Calculated properties

formula & space group & system & experiment & theory & result \\
\hline
1T-TiS$_{2}$ & - & [0001] axis strained uniaxially by -2% & unstrained TiS2 (P-3m1): volume = 18.96 Å³/atom (diffraction) & r2SCAN+D3(BJ) & volume 18.7 Å³ per atom \\
CoVGe & F$\bar{4}$3m & - & - & DFT (PBEsol) & conduction-band effective mass 0.38 m_e \\